First-principles data

Calculations on the Ni<sub>2</sub>PAs (11-20) surface (P-6m2, No. 187) (5.2 Å slab) with PBE yield an electron work function of 4.71 eV.

With PBEsol, we obtain for a (10-10) slab of Fe-Pd compound FePd (P6<sub>3</sub>/mmc, No. 194) (6.9 Å slab) an electron work function of 4.90 eV.

Calculations on the β-WP<sub>2</sub> (010) surface (5.5 Å slab) with PBE yield a calculated band gap of 0.00 eV. Experimentally, bulk WP2 (Cmc21) has a band gap of 0 eV (a metal, no gap).

With HSE06, we obtain for a (001) slab of NaI (sodium iodide) (Fm-3m, No. 225) (12.8 Å slab) an ionization energy of 6.69 eV. Experiment gives NaI (Fm-3m) an ionisation energy of 7.3 eV (photoemission threshold).

With r2SCAN+D3(BJ), we obtain for ZrMo<sub>2</sub>O<sub>8</sub> (zirconium molybdenum oxide) (P-3m1, No. 164) an average volume per atom of 15.7 A^3/atom. As measured, ZrMo2O8 (C2/c) has a volume of 13.00 Å³/atom (diffraction).

With PBE, we obtain for a (10-10) slab of Ba<sub>2</sub>TiNbS<sub>6</sub> (barium titanium niobium sulfide) (P-3m1, No. 164) (5.8 Å slab) an average DOS within approximately ±0.2 eV of the Fermi level of 0.112 states/eV per atom.

With LDA, we obtain for a neutral Al-on-P antisite defect (Al<sub>P</sub>) (site 2 of 2) in In<sub>3</sub>Al<sub>2</sub>P<sub>2</sub>As<sub>3</sub> (Cm, No. 8) (supercell of 30 atoms) a calculated electronic gap between occupied and empty levels of 0.000 eV.

With PBE, we obtain for a neutral Sb-on-Al antisite defect (Sb<sub>Al</sub>) (next to 3 As and 1 Sb) in Al<sub>3</sub>As<sub>2</sub>Sb (Cm, No. 8) (supercell of 30 atoms) an average outward breathing displacement of the defect's nearest neighbours of 0.271 Å and a max. displacement of host atoms of 0.370 Å.

Calculations on O-site H (H<sub>O</sub>) (next to 2 Ta) in Ba<sub>2</sub>TaSnO<sub>6</sub> (barium tantalum tin oxide) (P4/mmm, No. 123) (x_H = 16.7%) with r2SCAN yield an average DOS within approximately ±0.4 eV of the Fermi level of 0.174 states/eV per atom.

With vdW-DF-cx, we obtain for a (001) slab of RhGe (rhodium germanide) (Pnma, No. 62) (9.7 Å slab) an average DOS within approximately ±0.2 eV of the Fermi level of 0.540 states/eV per atom.

Calculations on a (100) slab of MgFeF<sub>4</sub> (magnesium iron fluoride) (Cmmm, No. 65) (6.7 Å slab) with HSEsol yield an ionization energy of 7.10 eV.

Calculations on a (100) slab of TiWO<sub>5</sub> (titanium tungsten oxide) (Pmn2<sub>1</sub>, No. 31) (3.8 Å slab) with PBE yield an electron affinity χ of 4.25 eV.

Calculations on the (100) surface of WMoSi4 (C2/m) (3.9 Å film) with PBEsol yield an electron work function of 4.46 eV.

Calculations on beta-ZnP2 (P21/c) with mBJ yield a calculated max. energy gap near E<sub>F</sub> of 1.382 eV and a calculated electronic gap between occupied and empty levels of 1.382 eV. Measurements on ZnP2 (P21/c) find a band gap of 1.6 eV (beta, monoclinic, exciton optical spectroscopy).

With r2SCAN, we obtain for the Pd-Au compound PdAu<sub>2</sub> (I4/mmm, No. 139) (remark: doubtful: it includes the strain energy of another functional's geometry) a formation enthalpy of -0.08 eV per atom.

With PBEsol, we obtain for a neutral Sn-on-Ge antisite (next to 4 Ge) in SnGe2 (P-3m1) (24-atom cell) an average outward breathing displacement of the defect's nearest neighbours of 0.110 Å and a max. displacement of host atoms of 0.145 Å.

With MACE-MPA-0 (machine-learned potential), we obtain for VRuCoNiSi8 (Cm) a G<sub>VRH</sub> of 46.57 GPa, an E<sub>Hill</sub> of 126.6 GPa, a highest Gamma-point phonon wavenumber of the calculated cell of 444.6 cm^-1, a mixing energy relative to Ru<sub>2</sub>CoNiSi<sub>8</sub> and V<sub>2</sub>CoNiSi<sub>8</sub> in the C2/m structure of 24.55 meV/atom, a Hill-averaged Poisson ratio of 0.359 and a longitudinal sound velocity v<sub>l</sub> (polycrystalline) of 6.611 km/s.

With PBE, we obtain for the rocksalt MgO (110) surface (16.5 Å slab) an ionization energy of 4.67 eV. Measurements on MgO (Fm-3m) find an ionisation energy of 6.7 eV (MIES).

Calculations on a neutral Mo-site vacancy (V<sub>Mo</sub>) in a sheet of MoSe<sub>2</sub> (molybdenum selenide) (supercell of 36 atoms) with LDA (remark: doubtful: the moment doesn't fit the electron count, so bands are partly filled on this k-mesh) yield a net μ<sub>spin</sub> per cell of 0.564 Bohr magnetons and a largest local magnetic moment (spin contribution) of 0.060 Bohr magnetons.

With PBEsol, we obtain for Ge<sub>2</sub>SnN<sub>4</sub> (R3m, No. 160) (remark: doubtful) an average ε<sub>∞</sub> of 7.671 and a long-wavelength index of refraction (isotropic average) of 2.770.

With HSE06@PBE, we obtain for BiSbSeTe<sub>2</sub> (R3m, No. 160) a calculated band gap of 0.44 eV.

With MACE-MPA-0 (machine-learned potential), we obtain for a (100) slab of RbAlO<sub>2</sub> (rubidium aluminum oxide) (Pna2<sub>1</sub>, No. 33) (8.5 Å slab) a specific surface energy of 0.68 J/m².

Calculations on a (10-10) surface slab of BN (approximately 9 Å thick) with PBEsol yield an electron affinity χ of 2.71 eV.

With PBE, we obtain for PbGe<sub>3</sub> (lead germanide) (Cmcm, No. 63) a formation enthalpy of 0.14 eV per atom.

Calculations on CaNi<sub>2</sub>P<sub>2</sub> (calcium nickel phosphide) (I4/mmm, No. 139) with PBEsol yield an average DOS within approximately ±0.2 eV of the Fermi level of 0.425 states/eV per atom.

Calculations on Be3PAs (Pmm2) with PBEsol+D3 yield a calculated band gap of 0.22 eV.

With r2SCAN, we obtain for the ZrTiGe<sub>2</sub>Si<sub>2</sub> (100) surface (C2, No. 5) (8.7 Å slab) an average DOS within approximately ±0.2 eV of the Fermi level of 0.411 states/eV per atom.

Calculations on Y<sub>3</sub>InGa<sub>3</sub>AlN<sub>8</sub> (C222, No. 21) with revTPSS (remark: doubtful: it includes the strain energy of another functional's geometry) yield a mixing energy relative to Y<sub>3</sub>In<sub>4</sub>AlN<sub>8</sub> and Y<sub>3</sub>Ga<sub>4</sub>AlN<sub>8</sub> in the C222 structure of -1.194 meV/atom.

Calculations on the Ti-Au compound TiAu<sub>4</sub> (I4/m, No. 87) with r2SCAN yield an average volume per atom of 17.0 A^3/atom.

Calculations on Al<sub>2</sub>AsPO<sub>8</sub> (I-4, No. 82) with MACE-MPA-0 (machine-learned potential) yield a C<sub>44</sub> of 17.90 GPa, a highest Gamma-point phonon wavenumber of the calculated cell of 1133 cm^-1, a mixing energy relative to AlAsO<sub>4</sub> and AlPO<sub>4</sub> in the I-4 structure of 0.245 meV/atom, a Hill-averaged Poisson ratio of 0.148, a longitudinal sound velocity v<sub>l</sub> (polycrystalline) of 4.687 km/s and a v<sub>t</sub> (polycrystal) of 3.013 km/s.

Calculations on S-site O (O<sub>S</sub>) in MnS (manganese sulfide) (R-3m, No. 166) (1 in every 14 substituted) with PBEsol yield an a-axis length of 3.544 Å, a lattice constant c of 8.554 Å, an average distance from the dopant site to its 6 nearest neighbors of 2.240 Å and a lattice volume change on a per-atom basis of -2.760 %.

With SevenNet-0 (machine-learned potential), we obtain for the Ir-Pt-Au compound IrPtAu<sub>2</sub> (P-6m2, No. 187) an average volume per atom of 16.3 A^3/atom.